Formula; Space group; Case; Method; Remark; Result; expt.
Sc2BC2; I4/mmm, tetragonal; -; DFT-r2SCAN; -; "unit-cell edge length a 3.340 Å; unit cell dimension c 10.67 Å"; a = 3.326, c = 10.674 Å (diffraction)
CrB-type CaSi; -; -; DFT-PBE; -; "unit-cell edge length a 4.525 Å; unit-cell edge length b 10.75 Å; unit cell dimension c 3.895 Å; crystallographic density Dx 2.390 g/cm^3; mean nearest-neighbour distance 2.764 Å; minimum atomic pair distance r_min 2.449 Å"; a = 4.59, b = 10.795, c = 3.91 Å (diffraction, on the paper's own axes), density 2.39 g/cm³
RbMo3Te3; P63/m; Ba substituting for Rb, 1 in 4; DFT-PBEsol; -; "unit-cell edge length a 9.691 Å; unit cell dimension c 4.565 Å; average distance from the impurity site to the 9 nearest atoms 3.620 Å; atomic volume change ΔΩ/Ω0 -2.834 %"; -
Li2TaNbO6; R3; Mo substituting for Nb, 1 in 4; DFT-PBE; -; "unit-cell edge length a 5.182 Å; unit cell dimension c 13.93 Å; average distance from the impurity site to the 6 nearest atoms 1.981 Å; atomic volume change ΔΩ/Ω0 -0.469 %"; -
Mg2Cu3Zn; R-3m, rhombohedral; In_Zn defect, 1 in 4; DFT-PBE; -; "unit-cell edge length a 5.090 Å; unit cell dimension c 12.37 Å; average distance from the impurity site to the 6 nearest atoms 2.613 Å; atomic volume change ΔΩ/Ω0 2.735 %"; -
eta-Hf3N2; -; -; DFT-r2SCAN; -; "unit-cell edge length a 3.209 Å; unit cell dimension c 23.31 Å"; a = 3.206, c = 23.26 Å (ε, X-ray powder diffraction)
Cu2Cd3Sn3O8; C2; -; DFT-r2SCAN; -; "unit-cell edge length a 7.902 Å; unit-cell edge length b 8.138 Å; unit cell dimension c 7.300 Å"; -
MgCd4Se3Te2; Cm; Ga substituting for Cd (site 4 of 4), 1 in 12; DFT-PBEsol; -; "unit-cell edge length a 14.54 Å; unit-cell edge length b 4.443 Å; unit cell dimension c 10.73 Å; average distance from the impurity site to the 4 nearest atoms 2.601 Å; atomic volume change ΔΩ/Ω0 -0.282 %"; -
HfAl3; C2/m, monoclinic; Zn_Al defect (site 1 of 3), 1 in 24; DFT-PBEsol; -; "unit-cell edge length a 5.607 Å; unit-cell edge length b 5.609 Å; unit cell dimension c 8.963 Å; average distance from the impurity site to the 12 nearest atoms 2.866 Å; atomic volume change ΔΩ/Ω0 -0.263 %"; -
KTaO3; P4/mmm, tetragonal; under -1% of biaxial strain in the (001) plane; DFT-PBE; -; "unit-cell edge length a 3.988 Å; unit cell dimension c 4.044 Å"; -
zinc-blende GaN; -; -; DFT-PBEsol; -; "unit-cell edge length a 4.496 Å; crystallographic density Dx 6.118 g/cm^3; mean nearest-neighbour distance 1.947 Å; average distance from N to its 4 nearest neighbors 1.947 Å"; a = 4.5 Å (cubic), density 6.095 g/cm³ (zincblende)
Au2Bi; Fd-3m; Cd substituting for Au, 25% Cd; DFT-r2SCAN; doubtful; "unit-cell edge length a 8.121 Å; average distance from the impurity site to the 6 nearest atoms 2.897 Å; atomic volume change ΔΩ/Ω0 3.391 %"; -
HgTe; F-43m; -; DFT-PBE; -; "unit-cell edge length a 6.645 Å; crystallographic density Dx 7.429 g/cm^3; mean nearest-neighbour distance 2.877 Å; minimum atomic pair distance r_min 2.877 Å"; a = 6.46 Å, density 8.04 g/cm³ (coloradoite)
SrLa2S2Se2; Cc, monoclinic; -; DFT-PBEsol; -; "unit-cell edge length a 8.826 Å; unit-cell edge length b 12.56 Å; unit cell dimension c 7.626 Å; ∠(a, c) of the conventional cell 124.9 degrees"; -
ordered PbZr0.5Ti0.5O3; I4mm, tetragonal; Al_Pb defect, 1 in 8; DFT-PBE; -; "unit-cell edge length a 5.725 Å; unit cell dimension c 8.612 Å; average distance from the impurity site to the 4 nearest atoms 1.826 Å; atomic volume change ΔΩ/Ω0 -1.005 %"; -
Cd2Zn5STe6; R3m, rhombohedral; Ga_Zn defect (site 2 of 5), 20% Ga; DFT-PBE; -; "unit-cell edge length a 4.439 Å; unit cell dimension c 75.04 Å; average distance from the impurity site to the 4 nearest atoms 2.647 Å; atomic volume change ΔΩ/Ω0 1.813 %"; -